{"formula": "Ru-Rh-Ni-Al compound Ru2RhNiAl4", "sg": "P4mm", "xc": "PBEsol", "remark": "without LO-TO splitting", "maximum zone-center phonon frequency (no LO-TO splitting) [cm⁻¹]": 397}
{"formula": "cesium iridium sulfide CsIrS2", "sg": "R3m", "xc": "PBEsol+SOC", "me* [m_e]": 0.47}
{"formula": "Fe-Pt-Pd compound FePt2Pd", "sg": "Pmmm", "xc": "PET-OMat-S (machine-learned potential)", "average volume per atom [Å³/atom]": 14.2}
{"formula": "In-Co-Ni compound In2CoNi9", "sg": "P4/mmm", "xc": "r2SCAN", "DOS within ~0.4 eV of EF [states/eV per atom]": 0.861, "DOS spin polarization near EF [%]": -63.96, "maximum local spin moment [Bohr magnetons]": 2.167}
{"formula": "Mn-Ni compound MnNi2", "sg": "Cm", "xc": "r2SCAN", "E_f [eV/atom]": -0.15}
{"formula": "RbErS2", "sg": "R-3m", "xc": "r2SCAN0", "magnetic moment per atom [μB per atom]": 0.75}
{"formula": "Ga2BPAs2", "sg": "Imm2", "case": "+1% biaxial strain parallel to (001)", "xc": "TASK", "computed min. direct gap [eV]": 1.166}
{"formula": "Y2Fe8SiGe", "sg": "Immm", "xc": "r2SCAN", "average volume per atom [Å³/atom]": 14.6}
{"formula": "indium gallium aluminum arsenide InGa5Al2As8", "sg": "C2", "case": "1.5 GPa", "xc": "PBEsol", "average volume per atom [Å³/atom]": 22.9}
{"formula": "barium gold silicide BaAu2Si", "sg": "P63/mmc", "xc": "TM", "remark": "doubtful: the average over energy may be far from the value at the Fermi level itself, and can even change the other way", "DOS within ~0.2 eV of EF [states/eV per atom]": 0.439}
{"formula": "Co-Cu-In compound Co4CuIn", "sg": "F-43m", "case": "ferromagnetic alignment", "xc": "LDA", "DOS within ~0.2 eV of EF [states/eV per atom]": 1.347, "DOS spin polarization near EF [%]": -70.09, "maximum local spin moment [Bohr magnetons]": 1.550}
{"formula": "Au8Zn2Ga", "sg": "C2/m", "xc": "MACE-MPA-0 (machine-learned potential)", "Hill shear modulus [GPa]": 14.09, "Hill Young's modulus EH [GPa]": 40.43, "ν (Hill average)": 0.435, "longitudinal sound speed in the polycrystalline material [km/s]": 2.824, "transverse wave speed cT in a polycrystalline solid [km/s]": 0.958, "θD from the mean sound velocity [K]": 125.0}
{"formula": "titanium silicide Ti2Si", "sg": "I4/mcm", "case": "fixed Ti2Ge cell", "xc": "PET-OMat-S (machine-learned potential)", "bulk modulus [GPa]": 113}
{"formula": "nickel cobalt titanium oxide NiCo2TiO6", "sg": "R3", "xc": "r2SCAN-L", "maximum local spin moment [Bohr magnetons]": 1.477}
{"formula": "Sr2Ca2Sb2Te", "sg": "I4/mmm", "xc": "MS1", "E_f [eV/atom]": -0.97}
{"formula": "cobalt nitride Co4N", "sg": "Pm-3m", "case": "8 GPa", "xc": "WC", "magnetic moment per atom [μB per atom]": 1.22}
{"formula": "KAuBa2Sb2", "sg": "P-6m2", "xc": "HSE06", "DOS within ~0.4 eV of EF [states/eV per atom]": 0.278}
{"formula": "Sc5PSe4", "sg": "I4/m", "case": "uniaxial strain ∥ [100]: +0.8%", "xc": "PBEsol", "average volume per atom [Å³/atom]": 19.5}
{"formula": "Sr-Hg-In-Ga compound Sr2Hg2InGa5", "sg": "C2", "xc": "HSE06", "average volume per atom [Å³/atom]": 23.6}
{"formula": "corundum-type In2O3", "sg": "R-3c", "case": "-3% uniaxial strain along [1-100]", "xc": "PBEsol", "average volume per atom [Å³/atom]": 12.7, "measured": "unstrained In2O3 (R-3c): volume = 12.61 Å³/atom (diffraction)"}
{"formula": "La-Ni-Ag-Ga compound La4NiAg2Ga", "sg": "R-3m", "xc": "SevenNet-l3i5 (machine-learned potential)", "bulk modulus [GPa]": 50}
{"formula": "Pt-Cu-Al compound Pt4CuAl3", "sg": "P2/m", "case": "fixed Ag4CuAl3 cell", "xc": "vdW-DF-cx", "computed Eg [eV]": 0.00}
{"formula": "gallium aluminum arsenide Ga4Al3As7", "sg": "P1", "xc": "PBEsol", "average volume per atom [Å³/atom]": 23.0}
{"formula": "Fe-Ir-Pd compound Fe4IrPd3", "sg": "P4/mmm", "xc": "PET-OMat-S (machine-learned potential)", "E_f [eV/atom]": -0.05}